At the r²SCAN level, hexagonal Hf3Zr5N8 [P-6m2, No. 187] shows a calculated band gap of 0.00 eV.
At the LDA level, trigonal CGSe [P3m1, No. 156] shows a calculated band gap of 0.00 eV. When CuGaSe2 (I-42d) is measured, the band gap is 1.63 eV.
At the GGA-PBEsol level, orthorhombic HfZr4CN4 [Imm2, No. 44] shows a calculated band gap of 0.00 eV.
According to HSE, a two-dimensional crystal of In3GaTe4 (isotropic in-plane strain of +1.5%) has a calculated band gap of 1.65 eV.
According to GGA-PBE, Hf2ZrMoN4 [P-6m2] (P-6m2 order with 0% unlike pairs) has a calculated band gap of 0.00 eV.
According to LDA, InS [I4/mcm] has a calculated band gap of 0.18 eV. As measured, InS (orthorhombic, Pnnm) has a band gap of 2.11 eV (single crystal, 10 K, optical absorption).
At the HSE level, trigonal MgCdNF [P3m1, No. 156] (at a pressure of 3 GPa) shows a calculated band gap of 0.23 eV.
At the GW (G0W0@PBE) level, Tl4SnS4 [P-43m] shows a calculated band gap of 1.56 eV. In the lab, Tl4SnS4 (P21/c) shows a band gap of 2.0 eV.
At the PW91 level, trigonal Ga4N3P [P3m1, No. 156] shows a calculated band gap of 0.00 eV.
At the GGA-PBEsol level, cubic Ni3Mn [Pm-3m, No. 221] (lattice fixed to that of Be3Mn) shows a calculated band gap of 0.00 eV. Measurements on unstrained Ni3Mn (ordered fcc, Pm-3m) find a band gap of 0 eV (metallic, no gap).
At the GGA-PBEsol level, trigonal Si3Ge2Sn [P3m1, No. 156] (uniaxially strained by +2% along [1-100], zero transverse strain) shows a calculated band gap of 0.00 eV.
At the r²SCAN level, rhombohedral lead titanium oxide [R3m, No. 160] shows a calculated band gap of 2.45 eV.
According to GGA-PBE, tetragonal Pb2TiSiO6 [P4/mmm, No. 123] (at a pressure of 5 GPa) has a calculated band gap of 1.45 eV.
According to PBE+D3(BJ), rhombohedral Mo2PS2 [R-3m, No. 166] (at a pressure of 1.5 GPa) has a calculated band gap of 0.00 eV.
According to HSE06@PBE, tetragonal hafnium(IV) selenide [P4_2/nmc, No. 137] has a calculated band gap of 0.95 eV. In experiments on HfSe2 (P-3m1), the band gap is 1.0 eV (295 K, scanning tunnelling spectroscopy).
At the GGA-PBE level, KLiNb2O6 [R3] shows a calculated band gap of 2.81 eV.
At the r²SCAN level, Sn3N4 [P63] shows a calculated band gap of 0.56 eV. Experiment gives Sn3N4 (γ, spinel, Fd-3m) a band gap of 1.55 eV.
According to PBE0, anatase-type zirconium oxide has a calculated band gap of 6.40 eV. Measurements on ZrO2 (phase not stated) find a band gap of 5.8 eV (gate oxide).
At the LDA level, monoclinic HfTi2SiO8 [Pm, No. 6] (+1.5% axial strain in the [010] direction) shows a calculated band gap of 1.72 eV.
At the LDA level, In2Ge2O7 [Fd-3m] (+2% biaxial strain in the (001) plane, other dimensions held) shows a calculated band gap of 1.15 eV. When unstrained In2Ge2O7 (C2/m) is measured, the band gap is 4.43 eV.
According to PBE+D3, monoclinic MgZnO2 [C2/m, No. 12] has a calculated band gap of 2.13 eV. Experimentally, Mg0.5Zn0.5O (alloy) has a band gap of 4.5 eV (film).
At the RPBE level, rhombohedral Hf2Zr3C5 [R-3m, No. 166] ((10-10)-plane biaxial strain: +0.5%) shows a calculated band gap of 0.00 eV.
At the vdW-DF-C09 level, cubic K2WAgBr6 [Fm-3m, No. 225] (at a pressure of 4 GPa) shows a calculated band gap of 0.00 eV.
At the HSE level, GeSiN2O [P1] (P1 order with 52% unlike pairs) shows a calculated band gap of 5.10 eV.
At the HSE03 level, trigonal BaCa2F6 [P-3m1, No. 164] (lattice fixed to that of SrCa2F6) shows a calculated band gap of 8.98 eV.
According to GW (G0W0@PBE), cubic Na2PtH6 [Fm-3m, No. 225] ((001) plane strained biaxially by +3%, remaining dimensions unchanged) has a calculated band gap of 5.85 eV.
According to HSE06@PBE, HfO2 [Pca21] (+2% uniaxial strain along [100]) has a calculated band gap of 6.31 eV. In the lab, unstrained HfO2 (amorphous) shows a band gap of 5.7 eV (electron energy loss spectroscopy).
According to r²SCAN, PdIr [R-3m] (+2.4% biaxial strain in the (0001) plane, other dimensions held) has a calculated band gap of 0.00 eV.
According to r²SCAN, BaLaAl2Ge2 [Pmm2] has a calculated band gap of 0.00 eV.
At the HSE level, monoclinic SnSiS4 [C2, No. 5] shows a calculated band gap of 2.75 eV.
At the HSE06@PBE level, rhombohedral BaMgSe2 [R-3m, No. 166] shows a calculated band gap of 2.65 eV.
At the r²SCAN level, A15 Mo3Os ((001)-plane biaxial strain: +2.4%) shows a calculated band gap of 0.00 eV. Measurements on unstrained Mo3Os (A15, Pm-3n) find a band gap of 0 eV (a metal, no gap).